Computed values

At the DFT (PBEsol) level, Pd4Zn3Si [P4/mmm] shows a volume per atom of 13.7 A^3/atom. At the hybrid DFT (HSE06) level, Ac2O3 [R-3c] shows a volume per atom of 19.5 A^3/atom. Experiment gives Ac2O3 (P-3m1) a volume of 18.16 Å³/atom (diffraction). At the r²SCAN+rVV10 level, MgCrO4 [C2/m] shows a volume per atom of 12.2 A^3/atom. Experiment gives it a volume of 12.47 Å³/atom (diffraction). At the r²SCAN+rVV10 level, Sr2PdC6H3 [P-3c1] shows a volume per atom of 12.1 A^3/atom.